compound, symmetry, case, method, remark, result, experimental value
K2SrNiN6O12, Fm-3, -, TASK, -, maximum atom-resolved spin moment 1.492 Bohr magnetons, -
SiSe2, P21/c, "Ru substituting for Si (site 2 of 2), 1 in 8", HSE06 hybrid DFT, doubtful: it includes the strain energy of another functional's geometry, substitution energy 1.86 eV, -
Cs2SiH6, P-3m1, "(11-20) surface, 5.7 Å film", PBEsol+D3, -, ionization energy 3.14 eV, -
tetragonal LaIr2GeSi (100), I4mm, 8.3 Å thin film, r2SCAN meta-GGA, -, nearest-neighbor distance averaged over all atoms 2.503 Å; height difference between the highest and lowest nuclei in the film 6.809 Å; smallest interatomic separation 2.285 Å, -
CuGeP2, -, "(110)-oriented film, ~8 Å thick, indexed on the ordered crystal's axes, outermost P replaced by Sb", DFT (PBEsol), -, "near-Fermi-level density of states (DOS, window half-width ≈ 0.2 eV) 0.268 states/eV per atom", -
monoclinic La2Sc2N2O3, Cm, -, DFT (PBEsol), -, volume per atom 15.4 Å³ per atom, -
half-Heusler ZrNiGe, -, "B_{Ge}, 1 in every 8 substituted", r²SCAN+SOC, -, substitution energy 3.04 eV, -
Ni2CuSn, P4/mmm, "neutral Cu-on-Sn antisite, 32-atom cell, from the pure elements", DFT (PBEsol), -, formation energy 0.64 eV, -
ScIrO4, P21/c, "(001) surface, 10.5 Å film", SevenNet-0 (machine-learned potential), -, surface energy per unit area 0.83 J m⁻², -
AgSeO3, -, "neutral v_{Se} in a sheet, 20-atom supercell", DFT (PBEsol), -, thickness between the outermost atoms 5.045 Å; average outward displacement of the defect's nearest neighbors 0.105 Å; maximum change in position of a host atom 0.949 Å, -
tetragonal NiAuSn4, P4/mmm, "neutral Sn_{Au}, 24-atom supercell", r2SCAN meta-GGA, -, "near-Fermi-level density of states (DOS, window half-width ≈ 0.4 eV) 0.454 states/eV per atom", -
CrB-type NbB, Cmcm, -, r2SCAN meta-GGA, -, lattice parameter a 3.298 Å; b-axis lattice constant 8.748 Å; c-axis length 3.166 Å, "a = 3.298, b = 8.724, c = 3.166 Å (diffraction, on the paper's own axes)"